First-principles data

compound  symmetry  case  measured  functional  remark  result
InSb2Se4Br  C2/m  -  band gap 1.35 eV (UV-vis diffuse reflectance)  rev-vdW-DF2  -  calculated band gap 0.94 eV
zinc-blende BP  F-43m  -  formation enthalpy -27.6 kcal/mol, or -0.598 eV/atom (cubic, 298 K)  r²SCAN+D3  -  energy of formation -0.51 eV per atom
HfAu  P4/nmm  -  -  rev-vdW-DF2  -  volume 19.2 Å³ per atom
K2Sn2S5  C2/c  structure relaxed with r2SCAN+rVV10  band gap 2.36 eV (monoclinic)  G0W0@PBE  -  calculated band gap 2.55 eV
ZrSeS  P3m1  -  ZrSeS (P-3m1): band gap 1.46 eV (single crystal, n-type, approximate)  HSEsol  -  calculated band gap 1.20 eV
alpha-SnS  Pnma  structure relaxed with r2SCAN+rVV10  electronic permittivity 14 (single crystal, along c, 300 K, oscillator fit to polarised far-infrared reflectivity)  r²SCAN+rVV10 with independent particles and HSE06's gap  -  electronic permittivity 12.2
scheelite SrWO4  -  -  a = 5.408, c = 11.932 Å (scheelite)  DFT-LDA  -  lattice constant a 5.338 Å; lattice constant c 11.576 Å
Ba2GdNbO6  I4/m  -  -  B3LYP  of the electrons alone, at long wavelengths  refractive index 2.06; birefringence 0.0154